DFT results

Cl6 Li1 Na2 Sc1 in R3, #146 by DFT-r2SCAN -> cell parameter a 6.718 Å, c lattice constant 17.67 Å
Ruddlesden-Popper Sr₂TiO₄ in I4/mmm, #139, Ba_Sr center, 1 in 10 by rMS-RPBEl -> computed widest gap in the density of states around EF 2.338 eV, computed energy separation between the highest filled and lowest empty states 2.338 eV [experimental value: undoped Sr2TiO4 (I4/mmm): band gap = 3.52 eV (powder, 295 K, diffuse reflectance)]
Br1 I2 La1 in Cmcm, #63, atomically thin sheet, 1 layer by HSE06+D3 -> CBM depth below vacuum 3.3 eV
Mo1 Ru2 Si1(110) in P4/mmm, #123, 6.0 Å film by DFT-r2SCAN -> average nearest-neighbour interatomic distance 2.498 Å, vertical distance between the film's topmost and bottommost nuclei 4.460 Å, shortest interatomic distance 2.428 Å
Ag2 Hg1 La4 Sn1 in Pmmm, #47, Pb_Sn center, 1 in 4 by SevenNet-l3i5 (machine-learned potential) -> substitution energy 0.4 eV
Ag2 B1 Ga1 S4(100) in I-4, #82, 8.2 Å film by HISS (remark: doubtful: it includes the strain energy of another functional's geometry) -> surface energy γ 0.7 J/m2
Ag3 Sb1 in P6₃/mmc, #194 by r2SCAN+rVV10 -> mean density of states in a window of roughly ±0.4 eV centred on EF 0.256 states/eV per atom
Cu1 In4 Ni1(101) in P4/mmm, #123, 14.3 Å film by DFT (LDA) -> electron work function 4.3 eV